DFT results

Al3NPAs (Imm2), -1% uniaxial strain along [010]
functional: GGA-PBEsol
volume: 17 Å³/atom

La4Ga4O4Se3S5 (Pm)
functional: HSE12s+SOC
volume: 19 Å³/atom

Al5PAsSb3 (Imm2), at 3 GPa
functional: SevenNet-l3i5+D3(BJ) (machine-learned potential)
volume: 25 Å³/atom

MoCo2B4 (Immm)
functional: GGA-PBEsol
volume: 8 Å³/atom
experimental value: volume 8.34 Å³/atom (diffraction)

TiV2Mo (F-43m)
functional: r²SCAN
volume: 15 Å³/atom

YMgPd6 (P4/mmm)
functional: r²SCAN
volume: 16 Å³/atom

YPt3P (P4mm), -3% biaxial strain in the (001) plane
functional: r2SCAN+SOC
volume: 17 Å³/atom

Sr2Au (Pnnm)
functional: vdW-DF-C09
volume: 39 Å³/atom

RuSi2 (I4/mcm)
functional: GGA-PBEsol
volume: 14 Å³/atom

FrCs2I2Br (Cm)
functional: GGA-PBEsol
volume: 53 Å³/atom

PdCu3 (P63/mmc)
functional: HSE
volume: 13 Å³/atom
experimental value: PdCu3 (P4/mmm): volume 12.50 Å³/atom (diffraction)

Ge2SeTe (R-3m)
functional: PET-OMAD-S (machine-learned potential)
volume: 24 Å³/atom

MgHg3ZnTe5 (R3m), at 6 GPa
functional: PET-OMat-S (machine-learned potential)
volume: 31 Å³/atom

TaPtZn2 (P4mm)
functional: HSE
volume: 15 Å³/atom

ZnGa2Se3S (Cm)
functional: r2SCAN+D4
volume: 23 Å³/atom

Cs2TiF6 (P-3m1)
functional: mBEEF
volume: 19 Å³/atom
experimental value: volume 18.59 Å³/atom (295 K, diffraction)

In4BAs3Sb2 (Cm)
functional: r²SCAN
volume: 27 Å³/atom

LuYPd4Al2 (P-6m2)
functional: r²SCAN
volume: 18 Å³/atom

BaMg2PtAu (I4mm)
functional: GGA-PBEsol
volume: 23 Å³/atom

Mg2SiO4 (Fd-3m)
functional: SevenNet-0 (machine-learned potential)
volume: 10 Å³/atom
experimental value: volume 9.36 Å³/atom (diffraction)

MgZn4S3Te2 (I-4m2)
functional: vdW-DF3-opt1
volume: 23 Å³/atom

CrCu3Te2Se2 (Cmm2)
functional: MS-B86bl
volume: 24 Å³/atom

Ir2Pd3 (C2/m)
functional: HSEsol
volume: 14 Å³/atom

W5TaN6 (P3m1)
functional: PET-OMat-S (machine-learned potential)
volume: 12 Å³/atom

Hf2InN (R3m)
functional: HSE
volume: 17 Å³/atom

AuGaSeTe (Cc)
functional: HISS
volume: 27 Å³/atom

In2AlGaS4 (P1)
functional: PET-OMAD-S (machine-learned potential)
volume: 23 Å³/atom

CdPb2HgSTe3 (Pm)
functional: rSCAN
volume: 37 Å³/atom

Ti3W (Pm-3n)
functional: PET-MAD-S 1.6 (machine-learned potential)
volume: 17 Å³/atom

YRh2NiB (P4/mmm)
functional: HSE
volume: 14 Å³/atom

Al5As2P3 (R3m)
functional: r²SCAN
volume: 21 Å³/atom

Cs2RbInI4 (P2/m)
functional: PET-OMat-S+D3(BJ) (machine-learned potential)
volume: 51 Å³/atom